DFT results

crystal  symmetry  case  method  remark  result  lab value
the aqueous cleavage of the Si-O bond of Si(OH)3-OSi(OH)3 (a cluster model of SiO2) by H3PO4  -  3 further explicit waters, etchant at 1 mol/L, associative path  r²SCAN-D4/SMD//B3LYP-D4  this method missed its lab check  Gibbs free energy barrier at 25 °C (largest rise from the reactants or any preceding minimum) 68.4 kJ/mol; lg(k/s⁻¹) per bond from Eyring theory at 25 °C and c(etchant) = 1 mol/L 0.8  -
TiSi2(131) surface step SiF3(ad) → SiF2(ad) + F(ad) (Strukturbericht C54, Si/Ti-terminated, cell edges a < b < c)  -  -  RPBE//rev-vdW-DF2  -  E_TS − E_IS, with the adsorbed reactant as initial state 0.10 eV  -
Re3N  P-6m2  -  DFT (r2SCAN)  -  unit-cell parameter a 2.813 angstrom; unit-cell parameter c 7.131 angstrom  a = 2.811, c = 7.154 Å
F at the Rh/TiN coincidence phase boundary with (111) planes facing each other and N-terminated TiN  -  substituting for Rh 1.0 Å from the interface plane, one solute atom per 1.00 nm², matched at 16:13 surface cells, rotated by 13.9°, TiN strained by -0.4% and -0.4%  DFT (r2SCAN)  not checked against measurements; an idealized interface, with no sites tried inside the TiN; a lower, rearranged form isn't counted  segregation energy from substitutional solution in bulk rhodium (negative when the solute is bound) -1.03 eV  -
4H-SiC  -  Ti_Si defect, 4H polytype, charge -1, spin 1/2, on the quasi-cubic site of Si, about C1 symmetry, nucleus: Si with 4 C at 1.83 to 1.90 Å, 3.15 Å from the atom with the most spin  hybrid DFT (HSE06)  not fully relaxed; sensitive to the k-mesh; the isotropic part lacks core polarization  isotropic ²⁹Si hyperfine parameter A_iso -21.2 MHz; anisotropic part b of the silicon-29 hyperfine interaction (where A∥ = a + 2b) -1.18 MHz  -
reaction Ti(CH2)* → Ti* + CH2* on Si-terminated TiSi(210) (axes b < c < a)  -  -  r²SCAN+rVV10//rev-vdW-DF2  this method puts whole depositions too far uphill  ΔE of reaction with adsorbates at infinite separation 0.28 eV  -
surface-fluorinated rutile TiO2(110) with F coverages of 5.2 nm⁻² (terminal) and 5.2 nm⁻² (bridging)  -  etch step *TiF2 + HCl(g) → *TiF2-Cl + H (on 1 O) (HCl splitting its H-Cl bond), at a site where one Ti atom starts bonded to O at 1.86, O at 1.90, O at 1.90, O at 2.02, F at 1.97, F at 1.97 Å, 1.15 nm² cell  r²SCAN+rVV10  sensitive to the slab's thickness; the surface is metastable, as it has a lower form  Bader atomic charge of the reacting titanium atom in the transition-state structure 2.36 e; Bader atomic charge of the reacting oxygen atom in the transition-state structure -1.26 e; Bader atomic charge of the reacting chlorine atom in the transition-state structure -0.46 e; Bader atomic charge of the reacting hydrogen atom in the transition-state structure 0.55 e  -
Si0.5Ge0.5(100)-(2×1), with one H on each dimer atom, after replacing 0.8 H per nm² by I  -  1.23 nm² cell  HSE06//r²SCAN+rVV10  one random arrangement of the alloy; r2SCAN+rVV10 missed its lab check on level shifts  surface-modification-induced change in vacuum level relative to the electrostatic potential at the slab center 0.31 eV  -